First-principles data

compound, symmetry, case, functional, remark, result, experiment
tin sulfide (SnS), No. 186, -, rev-vdW-DF2, without LO-TO splitting, maximum zone-center phonon frequency (no LO-TO splitting) 261 1/cm, -
Ta4Nb2C3N3, P-62m, -, WC, -, density of states within about 0.4 eV of the Fermi energy 0.489 states/eV per atom, -
Ga₄In₂N₃Sb₃, No. 8, -, DFT (r2SCAN), doubtful, density of states within about 0.4 eV of the Fermi energy 0.236 states/eV per atom, -
Pb3Ge8C, Pm, -, revTPSS, -, ΔEf 0.37 eV/atom, -
intermetallic TiAg, No. 129, -, DFT (LDA), -, volume per atom 15.9 Å³/atom, TiAg (P4/mmm): volume = 17.17 Å³/atom (diffraction)
thorium boride (ThB₁₂), No. 225, pressurized to 10 GPa, DFT (r2SCAN), -, unit-cell edge length a 7.498 Å; density 5.699 g/cm^3; average nearest-neighbour interatomic distance 1.806 Å; smallest first-neighbour distance of boron 1.724 Å; longest center-to-vertex distance in the B coordination polyhedron 1.789 Å; relative volume change -3.897 %, "ThB12 (fcc, Fm-3m) at ambient pressure: a = 7.612 Å"
SbFeO₃, No. 160, "+1.5% uniaxial deformation along [0001], cell otherwise fixed", DFT (PBE), -, directional harmonic mean hole mass ⟨1/mh*⟩⁻¹ 1.599 m_0; largest local spin magnetic moment μ_spin 3.747 Bohr magnetons; elastic strain energy 0.750 meV atom⁻¹; σ_uniaxial (tensile > 0) 1.495 GPa, -
LiFePO4, R-3, "+4.5% biaxial strain in the (0001) plane, other dimensions held", DFT (PBE), not the ground state, calculated band-gap energy 0.00 eV, -
Hg2Zn2SeSTe2, P3m1, -3% uniaxial strain along [0001], CHGNet 0.3.0 (machine-learned potential), -, volume per atom 29.1 Å³/atom, -
sodium copper sulfide (NaCuS), No. 129, -, DFT (LDA), -, bulk modulus B 62 GPa, -
ordered Cd₀.₅Zn₀.₅S, No. 156, -, PET-OMAD-S (machine-learned potential), -, volume per atom 21.9 Å³/atom, -
intermetallic HfTaMo₂, No. 123, in the TiTaMo₂ lattice, DFT (PBE), -, density of states within about 0.2 eV of the Fermi energy 1.021 states/eV per atom; mean carrier speed at the Fermi energy 5.417 10⁵ m/s, -
Hf₂SnGeO₈, No. 3, -, DFT (PBEsol), -, calculated minimum direct energy gap 3.176 eV, -
LiGa, Fd-3m, -, DFT (PBEsol), -, ΔEf -0.34 eV/atom, formation enthalpy = -69 kJ/mol (by direct reaction calorimetry)
B20 MnSi, No. 198, "biaxially strained by -2.25% in the (001) plane, cell otherwise fixed", DFT (LDA), -, density of states within about 0.2 eV of the Fermi energy 1.002 states/eV per atom; spin polarization ratio near the Fermi energy -3.36 %; largest local spin magnetic moment μ_spin 0.432 Bohr magnetons, "unstrained MnSi (cubic B20, P213): ordered moment = 0.4 μB (for Mn, 0 K)"
TlSbI₄, No. 65, -, PET-OMAD-S (machine-learned potential), -, ΔEf -0.52 eV/atom, -